Calculated properties

Q: What does r²SCAN+rVV10 give for neutral v_{H} (10-fold site) in a sheet of BrH2Lu (32-atom cell, from the pure elements)?
A: The defect formation energy is 1.21 eV.

Task: estimate the r²SCAN+SOC result for MgHg2Zn2Te5 (R3m).
Answer: calculated band gap 0.39 eV

Q: What does DFT-LDA give for a sheet of PtTe2 (C2/m) (3 layers)?
A: The cleavage energy is 0.44 J/m².

In experiments on O4TaY (P2/c), the volume is 12.21 Å³/atom (diffraction).
Q: What does DFT (r2SCAN) give for T-O4TaY?
A: The volume is 12.4 Å³ per atom.

Q: What does vdW-DF2 give for an ultrathin sheet of Cl2GeY2 (R-3m) (1 layer)?
A: The electron affinity is 4.43 eV.

Q: What does r²SCAN+rVV10 give for Ga2LaNiRh (P4/nmm)?
A: The energy of formation is -0.74 eV per atom.

Q: What does DFT-LDA give for N_{O} (site 4 of 4) in HfO8Sn3 (P2) (1 in 16)?
A: The net spin moment of the cell is 1 μB and the largest spin moment on one atom is 0.727 μB.

Q: What does optB88-vdW give for CaTlSCl (R3m)?
A: The elastic constant C13 is 15.30 GPa, the elastic constant C33 is 37.08 GPa, the elastic constant C44 is 9.62 GPa and the Poisson's ratio (Hill average) is 0.289.